| Formula | Symmetry | Functional | Lattice parameter a [Å] | Lattice constant b [Å] | Length of lattice vector c [Å] | measured |
|---|---|---|---|---|---|---|
| PbVO₃Cl | Pnma | PBE0 | 10.481 | 5.261 | 7.412 | a = 10.03, b = 5.273, c = 7.173 Å (295 K, powder X-ray diffraction, on the paper's own axes) |